First-principles data

With r2SCAN meta-GGA, we obtain for rhombohedral Al4PdSi (space group R-3m) a cell parameter a of 4.222 angstrom, a lattice constant c of 20.34 angstrom, a calculated density of 3.847 g/cc, an average nearest-neighbour interatomic distance of 2.515 angstrom and a shortest interatomic distance d_min of 2.465 angstrom.
With r2SCAN meta-GGA, we obtain for I substituting for Te in Hg3STe2 (space group C2) (1 in 8) a cell parameter a of 7.825 angstrom, a lattice parameter b of 4.614 angstrom, a lattice constant c of 10.20 angstrom, a mean distance between the dopant and its 2 nearest neighbours of 3.022 angstrom and a relative variation of the volume per atom of -0.754 %.
With HSE06 hybrid DFT, we obtain for monoclinic NbLi3O4 (space group P2/c) a cell parameter a of 5.112 angstrom, a lattice parameter b of 6.006 angstrom and a lattice constant c of 5.100 angstrom.
Calculations on Ge on the Si site (GeSi) in tetragonal BeSiSb2 (space group I-42d) (10% Ge doping) with HSE06 hybrid DFT yield a cell parameter a of 5.802 angstrom, a lattice constant c of 11.61 angstrom, a mean distance between the dopant and its 4 nearest neighbours of 2.635 angstrom and a relative variation of the volume per atom of 0.332 %.
With r2SCAN meta-GGA, we obtain for monoclinic InMgCsAs2 (space group C2/m) a cell parameter a of 14.16 angstrom, a lattice parameter b of 4.440 angstrom, a lattice constant c of 10.48 angstrom, a calculated density of 4.297 g/cc, an average nearest-neighbour interatomic distance of 2.865 angstrom and a β angle of the conventional unit cell of 98.29 degrees.
With r2SCAN meta-GGA, we obtain for Sr substituting for Ba in BaLaSi2 (space group P21/m) (1 in 8) a cell parameter a of 4.657 angstrom, a lattice parameter b of 6.753 angstrom, a lattice constant c of 7.735 angstrom, a mean distance between the dopant and its 6 nearest neighbours of 3.454 angstrom and a relative variation of the volume per atom of -0.850 %.
With r2SCAN meta-GGA, we obtain for Al on the Ga site (AlGa) in orthorhombic GaMg3 (space group Pmmn) (substitution level 1/8) a cell parameter a of 4.837 angstrom, a lattice parameter b of 6.080 angstrom, a lattice constant c of 5.491 angstrom, a mean distance between the dopant and its 12 nearest neighbours of 3.051 angstrom and a relative variation of the volume per atom of 0.331 %.
With r2SCAN meta-GGA, we obtain for orthorhombic Sr3SiO (space group Pnma) a cell parameter a of 7.153 angstrom, a lattice parameter b of 10.11 angstrom, a lattice constant c of 7.131 angstrom, a calculated density of 3.954 g/cc, an average nearest-neighbour interatomic distance of 2.688 angstrom and a mean separation ⟨d⟩ between silicon and its 8 closest neighbors of 3.378 angstrom. In the lab, it shows a = 7.12, b = 10.07, c = 7.12 Å (powder X-ray diffraction, on the paper's own axes).